Q: What does HSE give for TaCo<sub>2</sub>Al in Fm-3m (under uniaxial strain of -2.25% in the [110] direction)?
A: The electronic DOS in a window of about ±0.2 eV centered on the Fermi energy is 0.144 states/eV per atom, the spin polarisation of the electronic states near the Fermi level is 92.20 %, the highest spin moment of any atom is 1.365 Bohr magnetons, the E(ε) − E(0) is 7.091 meV per atom and the uniaxial normal stress (compression negative) is -7.646 GPa.
In the lab, unstrained TaCo2Al (Fm-3m) shows an ordered moment of 0.75 μB (for Co).

Task: estimate the GGA-PBEsol result for HfSn2 in Cmcm.
Answer: electronic DOS in a window of about ±0.2 eV centered on the Fermi energy 0.370 states/eV per atom

Q: What does DFT-LDA give for Rh<sub>2</sub>Ni<sub>3</sub> in Immm (under biaxial strain of -1.5% in the (100) plane, other dimensions fixed)?
A: The electronic DOS in a window of about ±0.2 eV centered on the Fermi energy is 1.979 states/eV per atom and the highest spin moment of any atom is 0.000 Bohr magnetons.

Q: What does DFT-LDA give for Hf<sub>3</sub>TiC<sub>4</sub> in I4/mmm?
A: The electronic DOS in a window of about ±0.2 eV centered on the Fermi energy is 0.144 states/eV per atom.

Task: estimate the AM05 result for Mn<sub>2</sub>FeZn in P4/mmm.
Answer: electronic DOS in a window of about ±0.2 eV centered on the Fermi energy 0.824 states/eV per atom, average band velocity magnitude at E<sub>F</sub> 2.495 10⁵ m/s, spin polarisation of the electronic states near the Fermi level 33.24 % and highest spin moment of any atom 2.215 Bohr magnetons

Task: estimate the r²SCAN result for La<sub>2</sub>AuAg<sub>3</sub> in Pmm2 (P = 1 GPa).
Answer: electronic DOS in a window of about ±0.2 eV centered on the Fermi energy 0.787 states/eV per atom

Q: What does SCAN give for ZrGe (zirconium monogermanide) in Cmcm (under biaxial strain of +3% in the (001) plane, other dimensions fixed)?
A: The electronic DOS in a window of about ±0.2 eV centered on the Fermi energy is 0.362 states/eV per atom, the average band velocity magnitude at E<sub>F</sub> is 4.404 10⁵ m/s, the E(ε) − E(0) is 29.67 meV per atom and the mean in-plane stress σ<sub>∥</sub> (positive = tensile) is 7.963 GPa.

Task: estimate the GGA-PBEsol result for B2 PdCu (under biaxial strain of -1.5% in the (111) plane).
Answer: electronic DOS in a window of about ±0.2 eV centered on the Fermi energy 0.937 states/eV per atom, average band velocity magnitude at E<sub>F</sub> 3.229 10⁵ m/s, E(ε) − E(0) 6.754 meV per atom and mean in-plane stress σ<sub>∥</sub> (positive = tensile) -5.666 GPa

Q: What does HSE give for Zr2InN in P63/mmc (+0.75% uniaxial strain along [0001])?
A: The electronic DOS in a window of about ±0.2 eV centered on the Fermi energy is 0.334 states/eV per atom, the E(ε) − E(0) is 0.583 meV per atom and the uniaxial normal stress (compression negative) is 1.267 GPa.

Task: estimate the PBEsol+SOC result for SrCo<sub>2</sub>O<sub>3</sub> in Cmmm.
Answer: electronic DOS in a window of about ±0.2 eV centered on the Fermi energy 0.932 states/eV per atom and magnitude of the largest atomic orbital magnetic moment 0.127 Bohr magnetons

Q: What does GGA-PBEsol give for LaNiAs in I4<sub>1</sub>md?
A: The electronic DOS in a window of about ±0.2 eV centered on the Fermi energy is 0.552 states/eV per atom.

Q: What does DFT-LDA give for Ga<sub>2</sub>Zn in C2/m?
A: The electronic DOS in a window of about ±0.2 eV centered on the Fermi energy is 0.353 states/eV per atom.

Task: estimate the rMS-RPBEl result for Ti<sub>4</sub>Pd in I4/mmm.
Answer: electronic DOS in a window of about ±0.2 eV centered on the Fermi energy 1.335 states/eV per atom

Task: estimate the rVV10+U+SOC result for BaInAlGe<sub>2</sub> in P3m1.
Answer: electronic DOS in a window of about ±0.2 eV centered on the Fermi energy 0.134 states/eV per atom

Q: What does r²SCAN give for Ru<sub>2</sub>Co<sub>2</sub>Ni in P2/m?
A: The electronic DOS in a window of about ±0.2 eV centered on the Fermi energy is 1.033 states/eV per atom, the spin polarisation of the electronic states near the Fermi level is -29.73 % and the highest spin moment of any atom is 2.073 Bohr magnetons.

Q: What does HSE give for SrTiPt<sub>2</sub>In in I-4m2 (at the lattice parameters of SrTiPt<sub>2</sub>Al)?
A: The electronic DOS in a window of about ±0.2 eV centered on the Fermi energy is 0.715 states/eV per atom.

Q: What does GGA-PBEsol give for Ti<sub>3</sub>Rh in Fm-3m (remark: not the ground state)?
A: The electronic DOS in a window of about ±0.2 eV centered on the Fermi energy is 1.578 states/eV per atom, the average band velocity magnitude at E<sub>F</sub> is 2.923 10⁵ m/s, the spin polarisation of the electronic states near the Fermi level is -2.45 %, the G<sub>VRH</sub> is 53.64 GPa, the VRH Young's modulus is 144.3 GPa and the elastic stiffness coefficient c<sub>11</sub> is 224.4 GPa.

Q: What does HSE give for NiGe<sub>2</sub> (nickel digermanide) in Pnnm (at the lattice parameters of PtGe<sub>2</sub>)?
A: The electronic DOS in a window of about ±0.2 eV centered on the Fermi energy is 0.366 states/eV per atom.

Q: What does WC give for Zr<sub>3</sub>Ni<sub>2</sub>Ga in P4/mmm?
A: The electronic DOS in a window of about ±0.2 eV centered on the Fermi energy is 0.859 states/eV per atom.

Q: What does r²SCAN give for ScInGaAl in Pmmm?
A: The electronic DOS in a window of about ±0.2 eV centered on the Fermi energy is 0.402 states/eV per atom.

Q: What does GGA-PBEsol give for Zn5Cu4 in I4/mmm (at 4 GPa)?
A: The electronic DOS in a window of about ±0.2 eV centered on the Fermi energy is 0.216 states/eV per atom.

Q: What does WC give for W2B in I4/mcm (+3% uniaxial strain along [100])?
A: The electronic DOS in a window of about ±0.2 eV centered on the Fermi energy is 0.597 states/eV per atom.

Q: What does r2SCAN+SOC give for Ca2PdZn3 in R-3m?
A: The electronic DOS in a window of about ±0.2 eV centered on the Fermi energy is 0.553 states/eV per atom.

Q: What does WC give for BaMgZnAl in F-43m (at 1.5 GPa)?
A: The electronic DOS in a window of about ±0.2 eV centered on the Fermi energy is 0.455 states/eV per atom and the average band velocity magnitude at E<sub>F</sub> is 6.893 10⁵ m/s.